Computed values

MACE-MPA-0 (machine-learned potential) gives rhombohedral ordered Mg1.5Zn0.5VO4 (R-3m, No. 166) (ε_[0001] = -1.2%, uniaxial) an average volume per atom of 10.8 A^3/atom.
SevenNet-0 (machine-learned potential) gives Eu2CN2O2 (P-3m1) an average volume per atom of 15.5 A^3/atom.
Measurements on unstrained InBr (Cmcm) find a volume of 32.67 Å³/atom (diffraction). PBEsol gives orthorhombic InBr (Cmcm, No. 63) (-1.5% isotropic strain within the (010) plane) an average volume per atom of 29.5 A^3/atom.
Experimentally, C3H6NSb (C2/c) at ambient pressure has a volume of 12.48 Å³/atom (173 K, diffraction). BEEF-vdW predicts that monoclinic C3H6NSb (C2/c, No. 15) (at 3 GPa) has an average volume per atom of 10.8 A^3/atom.
PBEsol gives tetragonal Al3Co2 (I4/mmm, No. 139) (at 3 GPa) an average volume per atom of 11.9 A^3/atom.
In experiments on unstrained As2S3 (P21/c), the volume is 23.38 Å³/atom (diffraction). rev-vdW-DF2 predicts that orpiment (As2S3) (ε_[001] = -3.6%, uniaxial) has an average volume per atom of 22.6 A^3/atom.
MACE-MPA-0 (machine-learned potential) gives KScRu2O6 (P4/mmm) (at 6 GPa) an average volume per atom of 11.7 A^3/atom.
r2SCAN+rVV10 predicts that trigonal Sn4NbS8Se2 (P3m1, No. 156) has an average volume per atom of 22.9 A^3/atom.
HSE06 predicts that Co9AgCu2 (P-1) (-1% biaxial strain in the (001) plane) has an average volume per atom of 12.4 A^3/atom.
HSE12s predicts that Nb3Mo2VC2N4 (Cm) has an average volume per atom of 10.1 A^3/atom.
Experimentally, C6Al2Cl10N2S4 (P-1) has a volume of 22.63 Å³/atom (293 K, diffraction). HSE06+D3 predicts that triclinic C6Al2Cl10N2S4 (P-1, No. 2) has an average volume per atom of 23.1 A^3/atom.
HSE06 predicts that monoclinic Ta2BaSe2S4 (Cm, No. 8) has an average volume per atom of 27.9 A^3/atom.
r2SCAN gives ScTiPbN (P-6m2) an average volume per atom of 16.2 A^3/atom.
PBEsol predicts that monoclinic K4CuAgSbBi (Cm, No. 8) (ε_[001] = +1.5%, uniaxial) has an average volume per atom of 33.3 A^3/atom.
EAM (force field) gives trigonal Al4CuNi (P3m1, No. 156) (-1% isotropic strain within the (10-10) plane) an average volume per atom of 14.9 A^3/atom.
PBEsol gives Ca4N4ClF (C2) an average volume per atom of 15.5 A^3/atom.